rev-vdW-DF2 predicts that La2GaSi3 (space group Pmm2) (remark: doubtful: it includes the strain energy of another functional's geometry) has a formation energy of -0.7 eV per atom.
optB88-vdW predicts that RbAgAsCl6 (space group C2) has a formation energy of -1.1 eV per atom.
OFR2 gives tetragonal HfTaNb<sub>2</sub>Ge<sub>2</sub> (space group I4mm, No. 107) (remark: doubtful: it includes the strain energy of another functional's geometry) a formation energy of -0.5 eV per atom.
TM gives tetragonal Ba<sub>2</sub>Zn<sub>2</sub>PSbF<sub>2</sub> (space group P4mm, No. 99) a formation energy of -1.9 eV per atom.
HSE predicts that tetragonal TaZn<sub>2</sub>Al (space group P4/mmm, No. 123) has a formation energy of -0.2 eV per atom.
MACE-MPA-0 (machine-learned potential) gives Cs4Cu4TeSe3 (space group Cm) a formation energy of -0.7 eV per atom.
LDA predicts that monoclinic In<sub>2</sub>SnGeSe<sub>4</sub> (space group P2/m, No. 10) has a formation energy of -0.4 eV per atom.
PET-OMAD-S (machine-learned potential) gives tetragonal SrCu<sub>2</sub>SiAs (space group I4mm, No. 107) a formation energy of -0.5 eV per atom.
LDA gives ZrNb2CN2 (space group I4mm) (remark: doubtful: it includes the strain energy of another functional's geometry) a formation energy of -1.4 eV per atom.
HSE gives orthorhombic Ir<sub>2</sub>CoCuAl<sub>4</sub> (space group C222, No. 21) a formation energy of -0.8 eV per atom.
r²SCAN predicts that tetragonal HfNb<sub>2</sub>VC<sub>4</sub> (space group I4/mmm, No. 139) has a formation energy of -0.7 eV per atom.
r²SCAN predicts that PbGe3Sn2S2Se4 (space group Amm2) has a formation energy of -0.3 eV per atom.
r²SCAN predicts that Ta2IrCo3 (space group R-3m) (remark: doubtful: the cells may be in different spin or electronic states, so their differences needn't come from the stated change) has a formation energy of -0.3 eV per atom.
GGA-PBEsol predicts that monoclinic Sn<sub>2</sub>Sb<sub>2</sub>Te<sub>2</sub>Se<sub>3</sub> (space group Cm, No. 8) has a formation energy of -0.2 eV per atom.
vdW-DF2 predicts that orthorhombic CrIrS (space group Cmcm, No. 63) has a formation energy of -0.4 eV per atom.
rev-vdW-DF2 gives monoclinic ScInSe<sub>3</sub> (space group P2<sub>1</sub>/m, No. 11) a formation energy of -1.1 eV per atom.
RPA@r2SCAN gives Heusler alloy TiRu<sub>2</sub>Ge a formation energy of -0.7 eV per atom.
GGA-PBEsol predicts that trigonal MgCd<sub>2</sub>F<sub>6</sub> (space group P-31m, No. 162) has a formation energy of -2.6 eV per atom.
HSE predicts that tetragonal Zr<sub>2</sub>Ga (space group I4/mcm, No. 140) has a formation energy of -0.5 eV per atom. In the lab, it shows a formation enthalpy of -160 kJ/mol, or -0.553 eV per atom (give or take 0.022, by direct synthesis calorimetry).
HSE predicts that HfScCu (space group I4mm) (remark: doubtful: it includes the strain energy of another functional's geometry) has a formation energy of -0.1 eV per atom.
GGA-PBEsol predicts that rhombohedral InAl<sub>3</sub>AsBi<sub>3</sub> (space group R3m, No. 160) has a formation energy of 0.0 eV per atom.
r2SCAN+D4 predicts that tetragonal LaN<sub>2</sub> (space group I4/mmm, No. 139) has a formation energy of -1.1 eV per atom.
WC predicts that rhombohedral ZnCd<sub>3</sub>O<sub>8</sub> (space group R-3, No. 148) (remark: doubtful: it includes the strain energy of another functional's geometry) has a formation energy of -0.6 eV per atom.
r²SCAN gives tetragonal BaMg<sub>2</sub>As<sub>2</sub> (space group I4/mmm, No. 139) a formation energy of -1.1 eV per atom.
SOGGA predicts that rhombohedral NbPdS<sub>2</sub> (space group R-3m, No. 166) has a formation energy of -0.8 eV per atom.
PET-OMat-S (machine-learned potential) gives orthorhombic Ti<sub>2</sub>Ga<sub>3</sub>B (space group Imm2, No. 44) a formation energy of -0.2 eV per atom.
PET-MAD-S 1.6 (machine-learned potential) gives monoclinic SrSe<sub>3</sub> (space group Pc, No. 7) a formation energy of -1.1 eV per atom.
r²SCAN gives VRuNi2 (space group P4/mmm) a formation energy of -0.2 eV per atom.
MACE-MPA-0 (machine-learned potential) predicts that tetragonal Ti<sub>6</sub>Fe<sub>4</sub>ZnIn (space group I4/mmm, No. 139) has a formation energy of -0.3 eV per atom.
r2SCAN+rVV10 gives monoclinic scandium arsenate (space group P2<sub>1</sub>/c, No. 14) (remark: doubtful: it includes the strain energy of another functional's geometry) a formation energy of -2.5 eV per atom.
r2SCAN+D3(BJ) predicts that triclinic Ir<sub>2</sub>SnGeSe<sub>8</sub> (space group P-1, No. 2) has a formation energy of -0.3 eV per atom.
r²SCAN predicts that triclinic MgCdSeS (space group P1, No. 1) has a formation energy of -1.1 eV per atom.